formula  case  experimental value  theory  mean atomic volume [Å³ per atom]
α-nickel sulphide  -1.6% [1-100] uniaxial strain  unstrained NiS (P63/mmc): volume = 13.60 Å³/atom (diffraction)  DFT (LDA)  12.4